Simulation summary

Q: What does DFT (LDA) give for MgNi2Sn (Fm-3m) (compare: unasked)?
A: The volume V calculated within the local density approximation (LDA) is 13.63 A^3/atom and the LDA formation energy is -0.316 eV per atom.
As measured, it has a volume of 14.17 Å³/atom (diffraction).

Task: estimate the DFT (LDA) result for orthorhombic Ni3Sb (compare: mixture).
Answer: volume V calculated within the local density approximation (LDA) 12.03 A^3/atom and LDA formation energy -0.190 eV per atom
As measured, it has a volume of 13.02 Å³/atom (diffraction) and a formation enthalpy of -75.3 kJ/mol (δ).

Task: estimate the DFT (LDA) result for Mg5PbBi2 (P-3m1) (compare: mixture).
Answer: volume V calculated within the local density approximation (LDA) 26.85 A^3/atom and LDA formation energy -0.180 eV per atom

Q: What does DFT (LDA) give for Pr3MgBi5 (P6_3/mcm) (compare: mixture) (remark: 4f levels left out)?
A: The volume V calculated within the local density approximation (LDA) is 28.18 A^3/atom and the LDA formation energy is -0.724 eV per atom.

Task: estimate the DFT (LDA) result for LiMgFeH7 (Pmn2_1) (compare: mixture).
Answer: volume V calculated within the local density approximation (LDA) 6.50 A^3/atom and LDA formation energy -0.397 eV per atom

Q: What does DFT (LDA) give for LaRu3B2 (P6/mmm) (compare: mixture)?
A: The volume V calculated within the local density approximation (LDA) is 13.04 A^3/atom and the LDA formation energy is -0.403 eV per atom.
In the lab, it shows a volume of 13.63 Å³/atom (diffraction).

Task: estimate the DFT (LDA) result for BaSrZr2O6 (Imm2) (compare: mixture).
Answer: volume V calculated within the local density approximation (LDA) 13.79 A^3/atom and LDA formation energy -3.645 eV per atom

Task: estimate the DFT (LDA) result for CsMnTe2 (I-4m2) (compare: mixture).
Answer: volume V calculated within the local density approximation (LDA) 33.31 A^3/atom, LDA formation energy -0.310 eV per atom and largest atomic magnetic moment in the local density approximation 3.51 μ_B

Q: What does DFT (LDA) give for Na6MgS4 (P63mc) (compare: mixture)?
A: The volume V calculated within the local density approximation (LDA) is 20.88 A^3/atom and the LDA formation energy is -1.199 eV per atom.

Task: estimate the DFT (LDA) result for Th5Si3N (P6_3/mcm) (compare: mixture).
Answer: volume V calculated within the local density approximation (LDA) 22.51 A^3/atom and LDA formation energy -0.883 eV per atom

Q: What does DFT (LDA) give for TiSi2O6 (C2) (compare: mixture)?
A: The volume V calculated within the local density approximation (LDA) is 13.81 A^3/atom and the LDA formation energy is -3.138 eV per atom.

Task: estimate the DFT (LDA) result for Cs2Mn3Te4 (Ibam) (compare: mixture).
Answer: volume V calculated within the local density approximation (LDA) 30.01 A^3/atom, LDA formation energy -0.389 eV per atom and largest atomic magnetic moment in the local density approximation 3.64 μ_B
Measurements on it find a volume of 35.18 Å³/atom (108 K, diffraction).

Task: estimate the DFT (LDA) result for Gd(OH)3·H2O (P21) (compare: mixture).
Answer: volume V calculated within the local density approximation (LDA) 7.59 A^3/atom, LDA formation energy -1.932 eV per atom and largest atomic magnetic moment in the local density approximation 6.81 μ_B

Task: estimate the DFT (LDA) result for TiTa4N5 (P6_3/mmc) (compare: mixture).
Answer: volume V calculated within the local density approximation (LDA) 10.13 A^3/atom, LDA formation energy -1.648 eV per atom and largest atomic magnetic moment in the local density approximation 0.00 μ_B

Task: estimate the DFT (LDA) result for nickel monoaluminide (NiAl) (P2_13) (compare: structure).
Answer: volume V calculated within the local density approximation (LDA) 11.61 A^3/atom and LDA formation energy -0.676 eV per atom
Experimentally, NiAl (Pm-3m) has a volume of 11.96 Å³/atom (diffraction). Experimentally, NiAl (CsCl type, Pm-3m) has a formation enthalpy of -28.3 kcal/mol, or -0.614 eV/atom (298 K).

Task: estimate the DFT (LDA) result for NaInF4 (I4_1/amd) (compare: structure).
Answer: volume V calculated within the local density approximation (LDA) 11.45 A^3/atom and LDA formation energy -2.809 eV per atom

Task: estimate the DFT (LDA) result for AuAsTe (P2_12_12_1) (compare: mixture).
Answer: volume V calculated within the local density approximation (LDA) 23.27 A^3/atom and LDA formation energy -0.011 eV per atom

Q: What does DFT (LDA) give for HP-bismuth trioxide (compare: structure)?
A: The volume V calculated within the local density approximation (LDA) is 14.72 A^3/atom and the LDA formation energy is -1.432 eV per atom.
Experimentally, Bi2O3 (P-421c) has a volume of 16.88 Å³/atom (diffraction). Experimentally, Bi2O3 (P21/c) has a formation enthalpy of -571 kJ/mol, or -1.18 eV/atom (298 K).

Q: What does DFT (LDA) give for RbScSiO4 (I-4) (compare: mixture)?
A: The volume V calculated within the local density approximation (LDA) is 17.99 A^3/atom and the LDA formation energy is -3.155 eV per atom.

Task: estimate the DFT (LDA) result for GdMgPd2 (Fm-3m) (compare: mixture).
Answer: volume V calculated within the local density approximation (LDA) 18.13 A^3/atom, LDA formation energy -0.746 eV per atom and largest atomic magnetic moment in the local density approximation 6.93 μ_B

Task: estimate the DFT (LDA) result for ZnPdF6 (R-3) (compare: mixture).
Answer: volume V calculated within the local density approximation (LDA) 11.27 A^3/atom and LDA formation energy -1.875 eV per atom
In experiments on ZnPdF6 (R-3), the volume is 12.10 Å³/atom (diffraction).

Q: What does DFT (LDA) give for CdZrF6 (Fm-3m) (compare: mixture)?
A: The volume V calculated within the local density approximation (LDA) is 18.12 A^3/atom and the LDA formation energy is -3.312 eV per atom.

Q: What does DFT (LDA) give for dibromine trioxide (Br2O3) (P1) (compare: elements)?
A: The volume V calculated within the local density approximation (LDA) is 18.87 A^3/atom and the LDA formation energy is 0.059 eV per atom.

Task: estimate the DFT (LDA) result for MoPt2 (Immm) (compare: mixture).
Answer: volume V calculated within the local density approximation (LDA) 14.61 A^3/atom and LDA formation energy -0.416 eV per atom
Measurements on it find a volume of 14.77 Å³/atom (diffraction).